{"formula": "rutile-type cobalt(II) fluoride", "xc": "PW91", "largest local spin magnetic moment μ_spin [μ_B]": 2.584, "experiment": "ordered moment = 2.57 μB (for Co, at a low temperature)"}
{"formula": "rhombohedral NaCrSe2", "sg": "R-3m, No. 166", "case": "+1% biaxial strain in the (0001) plane", "xc": "mBJ", "largest local spin magnetic moment μ_spin [μ_B]": 2.862, "experiment": "unstrained NaCrSe2 (R-3m): ordered moment = 2.36 μB (for Cr, powder neutron diffraction)"}
{"formula": "NaSrCrO3", "sg": "Cmce", "xc": "r2SCAN", "largest local spin magnetic moment μ_spin [μ_B]": 2.690}
{"formula": "tetragonal NaLaVO4", "sg": "I4mm, No. 107", "case": "spins ferromagnetic", "xc": "LDA", "largest local spin magnetic moment μ_spin [μ_B]": 0.541}
{"formula": "MnP-type iron arsenide", "sg": "Pnma, No. 62", "case": "+3% biaxial strain in the (001) plane", "xc": "PBE", "largest local spin magnetic moment μ_spin [μ_B]": 1.115, "experiment": "unstrained FeAs (MnP type, Pnma): ordered moment = 0.5 μB (for Fe, double-helical spin order)"}
{"formula": "MnS", "sg": "R-3m", "case": "-3.6% biaxial strain in the (0001) plane", "xc": "LDA", "largest local spin magnetic moment μ_spin [μ_B]": 4.278, "experiment": "unstrained MnS (α, Fm-3m): ordered moment = 5 μB (for Mn, 4.2 K)"}
{"formula": "orthorhombic HfZrMo2O8", "sg": "C222, No. 21", "xc": "PBEsol", "remark": "doubtful", "largest local spin magnetic moment μ_spin [μ_B]": 0.945}
{"formula": "vanadium(III) oxychloride", "case": "two-dimensional structure, -1% biaxial strain in its plane", "xc": "r2SCAN+rVV10", "largest local spin magnetic moment μ_spin [μ_B]": 1.874}
{"formula": "monoclinic La3TiO6", "sg": "Pm, No. 6", "xc": "HSE06", "largest local spin magnetic moment μ_spin [μ_B]": 0.735}
{"formula": "cubic TiPd", "sg": "Pm-3m, No. 221", "case": "on the lattice of HfPd", "xc": "PBEsol", "largest local spin magnetic moment μ_spin [μ_B]": 0.333}
{"formula": "rhombohedral vanadium monoxide", "sg": "R-3m, No. 166", "xc": "mBJ", "largest local spin magnetic moment μ_spin [μ_B]": 2.451}
{"formula": "monoclinic manganese phosphorus trisulfide", "sg": "C2/m, No. 12", "case": "-0.5% biaxial strain in the (001) plane", "xc": "rev-vdW-DF2", "largest local spin magnetic moment μ_spin [μ_B]": 4.147, "E(ε) − E(0) [meV per atom]": 0.498, "avg. in-plane stress (+ = tension) [GPa]": -0.673, "experiment": "unstrained MnPS3 (monoclinic layered, antiferromagnetic, C2/m): ordered moment = 4.43 μB (for Mn, neutron powder diffraction)"}
{"formula": "orthorhombic CaMn2As2O10", "sg": "Fddd, No. 70", "xc": "PBE+U", "largest local spin magnetic moment μ_spin [μ_B]": 3.570}
{"formula": "trigonal RuIrNi", "sg": "P3m1, No. 156", "xc": "r2SCAN", "remark": "doubtful", "largest local spin magnetic moment μ_spin [μ_B]": 0.602}
{"formula": "RbLaMnO3", "sg": "C2/m", "xc": "r2SCAN", "largest local spin magnetic moment μ_spin [μ_B]": 4.310}
{"formula": "rhombohedral NiBrI", "sg": "R3m, No. 160", "case": "+3% biaxial strain in the (0001) plane", "xc": "vdW-DF-C09", "largest local spin magnetic moment μ_spin [μ_B]": 1.283}
{"formula": "monoclinic Cu2CrNiO4", "sg": "P2/c, No. 13", "xc": "PBE+U", "largest local spin magnetic moment μ_spin [μ_B]": 2.920}
{"formula": "CoO", "sg": "I-4m2", "case": "+2.4% shear strain between [110] and [001]", "xc": "LDA+U", "largest local spin magnetic moment μ_spin [μ_B]": 2.562, "experiment": "unstrained CoO (NaCl type): ordered moment = 3.8 μB (for Co, low temperature, type 2 structure, moment 11.5 deg from [001], neutron diffraction)"}
{"formula": "orthorhombic Sr3Co2O5", "sg": "Immm, No. 71", "xc": "PBE+U", "largest local spin magnetic moment μ_spin [μ_B]": 2.550}
{"formula": "Ca2FeSnO6", "sg": "P4/mmm", "case": "on the lattice of Sr2FeSnO6", "xc": "PBEsol", "largest local spin magnetic moment μ_spin [μ_B]": 2.807}
{"formula": "tetragonal MnTi2C2", "sg": "P4/mbm, No. 127", "xc": "PBE", "largest local spin magnetic moment μ_spin [μ_B]": 0.260}
{"formula": "Cs2NiO2", "sg": "I4/mmm", "case": "-2.4% biaxial strain in the (001) plane", "xc": "PBEsol", "largest local spin magnetic moment μ_spin [μ_B]": 1.180, "E(ε) − E(0) [meV per atom]": 4.255, "avg. in-plane stress (+ = tension) [GPa]": -1.050}
{"formula": "orthorhombic EuY2Se4", "sg": "Pnma, No. 62", "xc": "PBE+U", "largest local spin magnetic moment μ_spin [μ_B]": 6.740}
{"formula": "hexagonal K6MnSe4", "sg": "P63mc, No. 186", "case": "spins ferromagnetic", "xc": "PBEsol", "largest local spin magnetic moment μ_spin [μ_B]": 4.150}